Simulation summary

* MgBeZn4S6 (Cm), -1% uniaxial strain along [100]: GW (G₀W₀@HSE06) computed band gap 4.49 eV
* Mo$_3$AlC$_2$ MAX phase: TPSS computed band gap 0.00 eV
* hexagonal CsScS$_2$ (P6$_3$/mmc, hexagonal): revM06 computed band gap 4.17 eV
* PbV2O6 (P-31m): HSE06 computed band gap 1.07 eV [experiment: PbV2O6 (Pnma): band gap = 2.6 eV]
* MnTiCl6 (R-3), +2.25% shear strain between [11-20] and [0001]: PBEsol+DMFT computed band gap 2.34 eV
* rhombohedral Pd$_3$Al$_2$Sn$_3$ (R$\bar{3}$m, rhombohedral): HSE06 computed band gap 0.00 eV
* monoclinic Ni$_6$Cu$_2$SnPb$_{11}$ (Pm, monoclinic): SOGGA11 computed band gap 0.00 eV
* rhombohedral CaSe (R$\bar{3}$m, rhombohedral): B3LYP computed band gap 3.80 eV [experiment: CaSe (Fm-3m): band gap = 3.85 eV]
* monoclinic Ag$_4$HgGe$_2$S$_7$ (Cc, monoclinic): B1WC computed band gap 1.57 eV
* trigonal WVSSe$_2$Te (P3m1, trigonal), on the lattice of WMoSSe2Te: LDA computed band gap 0.00 eV
* tetragonal Ga$_2$Te$_3$ (I4$_1$md, tetragonal): HSE06 computed band gap 1.61 eV [experiment: Ga2Te3 (F-43m): band gap = 1.1 eV (298 K)]
* trigonal Rb$_2$LiCrH$_6$ (P$\bar{3}$m1, trigonal): PBEsol computed band gap 2.22 eV
* S8O (Pca21), at 2 GPa: HSE06+D3(BJ) computed band gap 3.12 eV
* cubic MgCo$_2$ (Fd$\bar{3}$m, cubic), spins parallel: PBEsol computed band gap 0.00 eV
* monoclinic Rb$_2$N$_2$F (C2/m, monoclinic), +2.4% shear strain between [001] and [010]: SG4 computed band gap 0.00 eV
* cubic ordered Ge$_{0.875}$Sn$_{0.125}$ (P$\bar{4}$3m, cubic): SCAN computed band gap 0.00 eV [experiment: Ge0.875Sn0.125 (alloy, Fd-3m): band gap = 0.49 eV (film, 4 K, photoluminescence peak)]
* CoCuAl (I4mm): HSE06 computed band gap 0.00 eV
* monoclinic SbI$_3$ (C2/m, monoclinic): r2SCAN+rVV10 computed band gap 2.08 eV [experiment: SbI3 (R-3): band gap = 2.3 eV]
* hexagonal PbGeTeO$_6$ (P$\bar{6}$c2, hexagonal): HSE06 computed band gap 3.61 eV
* KCdCrBr6 (P312), +0.5% biaxial strain in the (0001) plane: r2SCAN computed band gap 2.17 eV
* HfCuGa2 (Cmcm): HSE06 computed band gap 0.00 eV
* tetragonal NbRu$_3$ (I4/mmm, tetragonal): MS1 computed band gap 0.00 eV [experiment: NbRu3 (phase not stated): band gap = 0 eV (a metal, no gap)]
* BiSb3S2Se2Te2 (Pm), -3.6% uniaxial strain along [100], other dimensions held: rev-vdW-DF2 computed band gap 0.17 eV
* SiBi4Te7 (P-3m1), +1.5% biaxial strain in the (0001) plane, other dimensions held: HSE06 computed band gap 0.92 eV
* monoclinic Hf$_3$N$_4$ (C2/m, monoclinic): HSE06 computed band gap 1.90 eV [experiment: Hf3N4 (I-43d): band gap = 1.8 eV (at an unstated temperature, by x-ray absorption and emission)]
* orthorhombic K$_2$CdSiTe$_4$ (Fmm2, orthorhombic): r2SCAN computed band gap 0.94 eV
* orthorhombic TaNb$_2$VN$_4$ (Pmm2, orthorhombic), at 9 GPa: PBE0 computed band gap 0.00 eV
* orthorhombic Br$_3$F (Cmc2$_1$, orthorhombic), at 6 GPa: r2SCAN+D3(BJ) computed band gap 1.15 eV
* monoclinic Cu$_2$HfSSe$_2$ (C2/m, monoclinic), +1.2% uniaxial strain along [010]: BEEF-vdW computed band gap 0.83 eV
* Ag3NbSeTe3 (Ima2), Cm order with 42% unlike pairs: HSE06 computed band gap 1.78 eV
* orthorhombic HfS$_3$ (Cmcm, orthorhombic): HSE06+D3(BJ) computed band gap 1.77 eV [experiment: HfS3 (monoclinic P2_1/m, P21/m): band gap = 2.45 eV (single crystal, UV-VIS absorption)]
* tetragonal CaNiO$_2$ (P4/mmm, tetragonal): r2SCAN-L computed band gap 0.00 eV